Computed values

PET-OMat-S (machine-learned potential) run on Co4NiCu (P-6, #174), palladium-for-copper substitution, 1-in-6 replacement finished: substitution energy = -0.12 eV
DFT-r2SCAN run on KO3Br (R3m, #160) finished: volume = 16.8 Å³ per atom [experiment: volume 16.95 Å³/atom (diffraction)]
DFT-HSE06 run on Ti3C2Si (P63/mmc, #194), lithium-for-titanium substitution (6-fold site), 5.56% Li substitution finished: density of states within about 0.4 eV of the Fermi level = 0.244 states/eV per atom
DFT-r2SCAN run on V7Si (I4/mmm, #139), (100) slab, d_slab = 10.5 Å finished: work function = 4.63 eV
mBEEF run on MoCr (Fd-3m, #227), (311) slab, d_slab = 7.2 Å finished: work function = 3.93 eV
SCAN+rVV10 run on SrPtAl6 (P4/mmm), neutral Al vacancy (5-fold site), 32-atom cell finished: density of states within about 0.4 eV of the Fermi level = 0.309 states/eV per atom
DFT-r2SCAN run on rutile vanadium dioxide (P42/mnm, #136), selenium-for-oxygen substitution, 6.25% Se substitution finished: density of states within about 0.4 eV of the Fermi level = 0.199 states/eV per atom, spin polarisation near the Fermi level = 83.84 %, net spin moment of the cell = 8 μB, largest spin moment on one atom = 1.137 μB
DFT (LDA) run on Ru4Rh3 (P63/m, #176) finished: theoretical band gap = 0.00 eV
MACE-MPA-0 (machine-learned potential) run on LiEuPSe4 (Ama2, #40), neutral vacant phosphorus site, 28-atom cell, μi = μi(pure element) finished: defect formation energy = 1.67 eV
HSEsol run on In4S3Se3 (C2) finished: theoretical smallest direct gap = 0.670 eV
DFT-HSE06 run on chalcopyrite CuInS2 (I-42d), Lu substituting for In, 1 in 8 finished: theoretical widest gap near the Fermi level = 1.392 eV, theoretical gap between filled and empty levels = 1.392 eV [experiment: undoped CuInS2 (tetragonal, I-42d): band gap 1.5 eV (direct)]
DFT (LDA) run on WMo3Se2Te6 (Cm, #8), neutral selenium-on-tellurium antisite defect (site 1 of 6), 24-atom cell, μi = μi(pure element) (remark: doubtful: it includes the strain energy of another functional's geometry) finished: defect formation energy = -0.50 eV